Calculated properties

[LDA] tetragonal Zr2Si (space group I4/mcm, no. 140): density of states within about 0.2 eV of the Fermi level = 0.545 states/eV per atom
[r²SCAN] chalcopyrite CdGeP2: lowest optical phonon at the zone centre (negative if imaginary) = 64.75 cm⁻¹, mean lattice thermal conductivity at 300 K = 14.35 W/(m K), lattice thermal conductivity across the c axis at 300 K = 14.09 W/(m K), lattice thermal conductivity along the c axis at 300 K = 14.87 W/(m K), mean lattice thermal conductivity at 300 K with a single isotope of each element = 14.91 W/(m K) [experimental value: thermal conductivity = 11 W/(m K) (chalcopyrite, 300 K), thermal conductivity = 11 W/(m K) (300 K)]
[PBEsol] tetragonal CsNaCdS2 (space group I-4m2, no. 119): volume = 27.0 Å³ per atom
[r²SCAN] tetragonal ordered Cd0.6Hg0.4Se (space group I-4m2, no. 119), ε_[100] = +2%, uniaxial (remark: without LO-TO splitting): highest zone-center phonon frequency = 186 cm⁻¹